| formula | symmetry | case | functional | remark | E_vac − E_CBM [eV] | experimental value |
|---|---|---|---|---|---|---|
| monoclinic hafnium(IV) oxide(010) | P21/c, no. 14 | film thickness 5.2 Å | GGA-PBEsol | - | 1.85 | HfO2 (phase not stated): electron affinity = 2.7 eV |
| HfZrO4 | P21/m | (010) surface, 3.6 Å film | GGA-PBEsol | - | 2.44 | - |
| Ga3As2P(100) | I-4m2, no. 119 | film thickness 10.0 Å | PBE0@PBE | - | 3.61 | - |
| rhombohedral germanium(II) selenide(11-20) | R3m, no. 160 | film thickness 3.9 Å | GGA-PBE | - | 3.82 | GeSe (Pnma): electron affinity = 4.27 eV (ionisation energy less the band gap) |
| MgSn2O5(001) | Cmcm, no. 63 | film thickness 5.1 Å | GGA-PBEsol | - | 5.70 | - |
| K3P | P63/mmc | (0001) surface, 20.3 Å film | r²SCAN | - | 1.55 | - |
| aluminium monoxycarbide(11-20) | R3m, no. 160 | film thickness 9.7 Å | HSEsol | - | 4.54 | - |
| hexagonal lanthanum trichloride(0001) | - | film thickness 8.8 Å | HSE | - | 2.29 | - |
| ordered Sn0.2Ge0.8S0.2Te0.8(010) | Cm, no. 8 | film thickness 8.4 Å | HSE06@PBE | - | 3.81 | - |
| KTlCl2(10-10) | P-3m1, no. 164 | film thickness 7.5 Å | PBE+D4 | - | 2.35 | - |
| pretulite (scandium(III) phosphate) | - | (110) facet, film thickness 9.3 Å | GGA-PBEsol | - | 3.58 | - |
| ordered MoSe1.75S0.25 | R3m, no. 160 | 2D sheet, 1L | rev-vdW-DF2 | doubtful | 4.07 | - |